Calculated properties

TiAlGe [Cmcm], (131) surface | r2SCAN | E_surf 1.38 J/m2
tetragonal NiTaO4 [I41md, tetragonal], neutral O monovacancy, O-rich | r²SCAN+U | energy of formation 1.10 eV
(001)-oriented tetragonal TiTa2Nb2 surface [I4/mmm, tetragonal] | r2SCAN | adsorption energy of intact NH3 (r²SCAN) -0.93 eV
trigonal YAlTeO6 [P-31c, trigonal] | r2SCAN | mass per unit volume 5.28 g/cm3 | decomposition energy (negative if stable) -11 meV/atom | E_coh 5.60 eV atom⁻¹
CdNiFe4O8 [R3m] | r²SCAN+U | mass per unit volume 5.53 g/cm3 | decomposition energy (negative if stable) 45 meV/atom [lab value: Cd0.5Ni0.5Fe2O4 (alloy, spinel, Fd-3m): density = 5.63 g/cm³ (ceramic, 298 K, X-ray density, X-ray diffraction)]
(0001)-oriented trigonal TaVC surface [P3m1, trigonal] | r²SCAN+rVV10 | E_surf 3.18 J/m2
Ta2NbB2 [P4/mbm], (211) surface | r2SCAN | E_surf 3.28 J/m2
(110)-oriented monoclinic Ag2In2Te3S surface [C2, monoclinic] | HSE06, as a correction to r²SCAN+rVV10 | IP_HSE06 5.52 eV | EA (HSE06, most stable surface) 4.34 eV
β-Li3PO4 | HSE06 | computed Eg 8.01 eV [lab value: Li3PO4 (γ, Pnma): band gap = 8.0 eV (single crystal)]
monoclinic Pb7Ti12SnO32 [Cm, monoclinic] | HSE06+D3 | computed Eg 2.64 eV
orthorhombic Zr3RuSi3 [Pnma, orthorhombic] | r2SCAN | formation energy from the elements -0.97 eV atom⁻¹
orthorhombic Ba3Sr4O7 [Immm, orthorhombic] | G₀W₀@r²SCAN | offset of the lowest direct bandgap above the fundamental bandgap in one-shot GW before excitonic corrections 0.02 eV
(13-1)-oriented monoclinic CuGe2P3 surface [Cc, monoclinic] | r²SCAN+rVV10 (remark: may be polar) | E_surf 1.07 J/m2
Heusler MgNi2In [Fm-3m], (110) surface, no spin | r2SCAN | work function φ 4.30 eV
CdNi7Ge12O32 [Cm] | r²SCAN+U (remark: the magnetic order is undecided) | max. atomic moment 1.70 μB | μ0M 0.04 T | FM stabilisation energy against the most favourable competing order -2 meV per magnetic atom
beta-GaSe | r²SCAN+rVV10 | mass per unit volume 5.02 g/cm3 | E_coh 3.54 eV atom⁻¹ [lab value: density = 5.03 g/cm³ (hexagonal)]
Dy2Ru2Be [Immm] | r2SCAN | mass per unit volume 9.96 g/cm3 | decomposition energy (negative if stable) 1 meV/atom | density of states at the Fermi level 0.33 per eV per atom
RbAg2SbS4 [P3221] | a fit to the RPA's screening (on r²SCAN's bands) | inverse screening length 1.21 Å⁻¹
HfTaC2 [R-3m] | r2SCAN | formation energy from the elements -0.94 eV atom⁻¹
BaSnF6 [R-3] | r2SCAN | mass per unit volume 5.25 g/cm3 | decomposition energy (negative if stable) -105 meV/atom | E_coh 4.69 eV atom⁻¹
(100)-oriented triclinic Zn8Ge4Si4BiP15 surface [P1, triclinic] | r2SCAN (remark: may be polar) | E_surf 0.96 J/m2
(110)-oriented orthorhombic La4PtO8 surface [Cmmm, orthorhombic] | r²SCAN+U+rVV10 (remark: perhaps lowered by a distortion) | E_surf 0.94 J/m2
tetragonal HfTaMn [I4mm, tetragonal] | r2SCAN | magnetic moment per atom 0.00 μB per atom
Ba2YNbO6 [Fm-3m] | HSE06 | computed direct band gap 4.50 eV [lab value: band gap = 3.8 eV (powder, diffuse reflectance)]
(010)-oriented monoclinic AgCdGaTe3 surface [Cm, monoclinic] | r2SCAN | E_surf 0.24 J/m2
orthorhombic Ba8Sr23RuO32 [Pmmm, orthorhombic] | r2SCAN | cell volume per atom 18.2 Å3/atom
rhombohedral Mg2NCl [R-3m, rhombohedral] | r²SCAN+rVV10 (remark: no self-trapped carrier was found) | EST (hole) 0.00 eV
monoclinic NaAu2Sb2 [C2/m, monoclinic] | r²SCAN+rVV10 | magnetic moment per atom 0.00 μB per atom
(101)-oriented triclinic PtGa15Sn8O32 surface [P1, triclinic] | r2SCAN | E_surf 0.69 J/m2
trigonal Zr3Tc2In [P-3m1, trigonal] | r²SCAN+rVV10 | formation energy from the elements -0.41 eV atom⁻¹
BaPdZn [P63/mmc], (10-13) surface | LDA | work function φ 2.94 eV
triclinic SrAlSi5O2N7 [P1, triclinic] | HSE06 | computed Eg 4.75 eV